DFT results

Task: estimate the r²SCAN result for Pd3Se8 (space group No. 148).
Answer: density 6.67 g/cm³, energy above competing phases 33 meV/atom, cohesive energy 3.19 eV/atom and states at Fermi level 0.58 per eV per atom

Q: What does GW (G₀W₀@r2SCAN) give for Na3PSe2S2 (space group No. 42)?
A: The computed band gap is 3.50 eV.

Task: estimate the r2SCAN+rVV10 result for lead(II) squarate (PbC4O4) (space group No. 12).
Answer: density 4.29 g/cm³, energy above competing phases 511 meV/atom and cohesive energy 5.61 eV/atom

Q: What does r2SCAN+D4 give for Bi2OS2 (space group No. 129)?
A: The formation energy is -0.78 eV/atom.

Q: What does r2SCAN with independent particles and HSE06's gap give for cubic dilithium sulfide (gap: HSE06, wavelength: 589, thickness: 500)?
A: The electronic permittivity by independent particles is 3.76.

Task: estimate the r²SCAN result for CaPd2B2C (space group No. 139).
Answer: resistivity at 300 K of a square wire 8 nm wide in r2SCAN 52.2 μΩ cm

Task: estimate the PBEsol, at 300 K with vibrations result for thorium tetraboride (ThB4) (space group No. 127).
Answer: volume at 300 K with vibrations by PBEsol 10.74 Å³ per atom
In the lab, ThB4 (P4/mbm) shows a volume of 10.83 Å³/atom (diffraction).

Task: estimate the r²SCAN result for K2Be(CN2)2 (space group No. 82).
Answer: computed band gap 2.90 eV

Q: What does PBEsol, from the optical spectrum give for BaPt2Bi2 (space group No. 139) (wavelength: 633, thickness: 10)?
A: The plasma energy of the free electrons is 4.15 eV.

Q: What does r²SCAN give for Pb3Nb6Si4O26 (space group P31m)?
A: The volume is 13.8 Å³/atom.

Q: What does HSE06+D3 give for C4H2N2 (space group No. 2)?
A: The formation energy is 0.34 eV/atom.

Q: What does r²SCAN give for ScPt2In (space group Fm-3m)?
A: The mean ε2 of the transitions between bands from 800 to 2500 nm is 38.1, the mean absorption of a small sphere in water from 700 to 1350 nm is 2.9 μm² per μm³ and the mean absorption of a small sphere in water from 400 to 700 nm is 28.3 μm² per μm³.

Task: estimate the an independent-particle absorption spectrum (r2SCAN+rVV10, shifted to HSE06's gap) result for RbNbO2Cl2 (space group P21/m) (gap: HSE06, wavelength: 589, thickness: 500).
Answer: computed height of the onset of absorption above the band gap 0.16 eV, spread of the onset of absorption between polarisations 0.70 eV, absorption coefficient at 589 nm 0.00 per μm, limiting solar efficiency of a film 500 nm thick 0.3 %, refractive index at 589 nm 1.98 and birefringence at 589 nm 0.140

Task: estimate the HSE result for CaSn2As2 (space group No. 164).
Answer: density 5.10 g/cm³ and energy above competing phases 28 meV/atom

Q: What does r2SCAN with independent particles and HSE06's gap give for KY(TeO3)2 (space group No. 62)?
A: The electronic permittivity by independent particles is 3.46, the Abbe number is 28.4, the spread of the onset of absorption between polarisations is 0.32 eV and the absorption coefficient at 589 nm is 0.00 per μm.

Task: estimate the r²SCAN result for IrIn3 (space group P42/mnm).
Answer: root-mean-square Fermi velocity 4.46 10⁵ m/s